Benchmark for elpasolite Cs2NaYBr6

Lattice constant a. In the lab it is 11.301 Å (elpasolite (cubic K2NaAlF6 type), powder X-ray diffraction), 11.305 Å (diffraction) and 11.3 Å. Calculations give 11.33 Å with DFT (r2SCAN) and 11.23 Å with DFT-PBEsol.

Volume. In the lab it is 36.12 Å³/atom (diffraction). Calculations give 36.44 Å³/atom with DFT (r2SCAN), 35.56 Å³/atom with WC, 37.99 Å³/atom with DFT-PBE, 37.42 Å³/atom with hybrid DFT (HSE06), 38.2 Å³/atom with MACE-MPA-0 (machine-learned potential), 33.41 Å³/atom with PET-OMAD-S+D3(BJ) (machine-learned potential), 35.37 Å³/atom with DFT-PBEsol, 36.2 Å³/atom with rSCAN, 35.56 Å³/atom with the RPA on the volume (on PBEsol's orbitals), 38 Å³/atom with PBE+SOC, 40.66 Å³/atom with RPBE, 35.35 Å³/atom with PET-OMAD-S (machine-learned potential), 32.93 Å³/atom with DFT (LDA) and 38.69 Å³/atom with BLYP.